Compound & Symmetry & Case & lab value & Theory & Result \\
\hline
monoclinic LiMnO$_2$ & C2/m, No. 12 & - & LiMnO2 (Pmmn): formation enthalpy = -839.4 kJ/mol, or -2.175 eV/atom (powder, 300 K) & r2SCAN+U & heat of formation -2.16 eV/atom \\
Li$_6$O$_2$(O$_2$) & C2/m, No. 12 & temperature: 300 & - & r2SCAN & lattice thermal conductivity along the most conductive direction at 300 K (BTE, r2SCAN) 8.09 W/mK; isotopically pure average lattice thermal conductivity at 300 K (r2SCAN, BTE) 6.83 W/mK; four-phonon scattering fraction for heat-carrying modes at 300 K from the Boltzmann transport equation with r2SCAN 12 %; Λ at κ$_{cum}$/κ$_L$ = 0.5 (r2SCAN phonon BTE, 300 K) 9.5 nm \\
Sm$_3$Er$_3$Tl$_2$ & Im$\bar{3}$m, No. 229 & - & - & PBEsol & average linear CTE at 300 K from full quasi-harmonic PBEsol calculations 15.0 ppm/°C; PBEsol percentage of the other modes' thermal expansion cancelled at 300 K by phonons that stiffen on expansion 0.0 % \\
ScMgCu$_4$ & F$\bar{4}$3m, No. 216 & - & - & r2SCAN & magnetic moment 0.00 μB per atom \\